Experiment gives unstrained ZnS (sphalerite, F-43m) a band gap of 3.6 eV (at Γ). Calculations on 15R-ZnS (R3m) ([1-100]–[0001] shear strain: +3.38%) with mBJ yield a theoretical minimum direct band gap of 3.767 eV.

Experiment gives AlSb (F-43m) a smallest direct gap of 2.22 eV. With GLLB-SC, we obtain for wurtzite AlSb (P63mc) a theoretical minimum direct band gap of 1.917 eV.

With HSE06@PBE, we obtain for ordered In₀.₅Al₀.₅Sb (P-4m2) (biaxially strained by -1.5% in the (001) plane) a theoretical minimum direct band gap of 0.924 eV.

As measured, AlN (F-43m) has a smallest direct gap of 5.93 eV (film, spectroscopic ellipsometry). Calculations on B1 AlN (under 6 GPa) with PBE0+D3(BJ) yield a theoretical minimum direct band gap of 8.273 eV.

With GW (G₀W₀@PBEsol), we obtain for ordered ZnS₀.₅Se₀.₅ (P-4m2) a theoretical minimum direct band gap of 2.367 eV.

With HSE06@PBE, we obtain for InAl2N3 (Immm) a theoretical minimum direct band gap of 3.656 eV.

Calculations on ordered Sn₀.₇₅Si₀.₂₅O₂ (R-3) ((0001) biaxial strain, ε∥ = +1%, ε⊥ = 0) with optB88-vdW yield a theoretical minimum direct band gap of 0.541 eV.

Calculations on LaYSc₂O₆ (R32) with BLYP yield a theoretical minimum direct band gap of 4.003 eV.

With DFT-LDA, we obtain for LaYAl₂O₆ (I-42m) (ε_[100] = -2.4%, uniaxial) a theoretical minimum direct band gap of 3.399 eV.

In the lab, Cu2O (Pn-3m) shows a band gap of 2.17 eV (cuprite). Calculations on cuprite (Cu₂O) with GW (G₀W₀@PBE) yield a theoretical minimum direct band gap of 1.251 eV.

With PBE0@PBE, we obtain for Ga₂AlPAs₂ (P3m1) (ε_[0001] = -2.4%, uniaxial) a theoretical minimum direct band gap of 2.115 eV.

Calculations on YLuTa₂O₈ (P2) (ε_[100] = -3%, uniaxial) with GGA-PBE yield a theoretical minimum direct band gap of 4.310 eV.